DFT results

- Ta2MoMn (P4/mmm), (110) surface, 4.4 Å film: PBEsol+SOC magnetic moment per atom 0.56 μB per atom
- Fe$_6$CoPt$_2$Ni (P4mm), (110) slab, thickness t = 7.7 Å: PBEsol magnetic moment per atom 1.97 μB per atom
- Al4Co4Ni4Cu3Ag (Immm): PBEsol magnetic moment per atom 0.20 μB per atom
- Mn$_3$Rh$_2$Pt (P-3m1), (10-10) slab, thickness t = 3.7 Å: r2SCAN magnetic moment per atom 2.46 μB per atom
- Co3Ag2Al (C2/m): PBEsol+SOC magnetic moment per atom 0.75 μB per atom
- CoNi, thin (001)-oriented layer, ~8 Å thick ({10-11} of the parent hexagonal lattice), outermost Co replaced by Mn: vdW-DF magnetic moment per atom 1.55 μB per atom
- EuZnIn (Imm2): r2SCAN magnetic moment per atom 2.39 μB per atom; vs measured: EuZnIn (alloy, Imma): saturation moment per atom 2.333 μB (in a saturating field, 5 K, magnetisation)
- CrRh3 (P63/mmc), (0001) surface, 6.3 Å film: r2SCAN (remark: doubtful) magnetic moment per atom 0.16 μB per atom
- FeCoPt (I4mm): PBEsol magnetic moment per atom 1.56 μB per atom
- SrRuFeGe2 (#119): HSE06 magnetic moment per atom 0.52 μB per atom
- V3Al (Pm-3n): HSE06 magnetic moment per atom 0.52 μB per atom
- In2MnZr2S6 (C2/m), (010) surface, 16.3 Å film: r2SCAN+rVV10 (remark: not the ground state) magnetic moment per atom 0.45 μB per atom
- RuNi$_5$ (Pmmn), (001) slab, thickness t = 10.0 Å: r2SCAN+rVV10 magnetic moment per atom 1.00 μB per atom
- Rh$_8$Co (I4/mmm), (001) slab, thickness t = 7.5 Å: LDA (remark: not the ground state) magnetic moment per atom 0.25 μB per atom
- V$_3$PO$_7$, thin (11-20)-oriented layer, about 8 Å thick, orientation given in the ordered crystal's axes, with manganese in place of the outermost vanadium: PBEsol+U magnetic moment per atom 0.73 μB per atom
- FePt3Ni3 (R3m), (11-20) surface, 5.3 Å film: r2SCAN magnetic moment per atom 0.96 μB per atom
- MnFePtNi$_3$ (P4mm), (110) slab, thickness t = 7.4 Å: HSE06 magnetic moment per atom 1.71 μB per atom
- Y$_2$NiF$_8$ (C2/m), (110) slab, thickness t = 5.5 Å: HSE06 magnetic moment per atom 0.18 μB per atom
- L12 Fe$_3$Ni: LDA magnetic moment per atom 1.89 μB per atom
- MnFePd$_3$Ni$_3$ (P4mm): LDA magnetic moment per atom 1.16 μB per atom
- Np$_2$Ni$_2$In (P4/mbm), (100) slab, thickness t = 3.5 Å: PBEsol (remark: not the ground state) magnetic moment per atom 1.72 μB per atom
- Fe2GeSi (P4/mmm), (110) surface, 5.9 Å film: PBEsol magnetic moment per atom 0.34 μB per atom
- RuFe$_2$Al$_3$ (P4/mmm), (110) slab, thickness t = 6.2 Å: HISS (remark: doubtful: the cells may be in different spin or electronic states, so their differences needn't come from the stated change) magnetic moment per atom 0.80 μB per atom
- Mn$_2$FeGa (Fm-3m), (110) slab, thickness t = 8.2 Å: rVV10 magnetic moment per atom 1.74 μB per atom
- FeCuO$_3$ (R-3), (0001) slab, thickness t = 13.6 Å: r2SCAN (remark: not the ground state) magnetic moment per atom 0.60 μB per atom
- SrCuMnGe$_2$ (I-4m2), (100) slab, thickness t = 4.2 Å: PBEsol magnetic moment per atom 0.75 μB per atom
- Co$_2$Ag (P-3m1): HSE06 magnetic moment per atom 1.36 μB per atom
- MnFe3Co (Cm), (010) surface, 3.9 Å film: HSE06 magnetic moment per atom 2.93 μB per atom
- FeIn2S4 (I-42m), (101) surface, 9.9 Å film: HSE06 magnetic moment per atom 0.57 μB per atom
- IrCoPtAl (P4mm), (110) slab, thickness t = 3.9 Å: SCAN+rVV10 magnetic moment per atom 0.62 μB per atom
- Cs2IrCl4Br2 (I4/mmm), (100) surface, 7.4 Å film: r2SCAN magnetic moment per atom 0.11 μB per atom
- Rb2CoF6 (Fm-3m): TASK magnetic moment per atom 0.56 μB per atom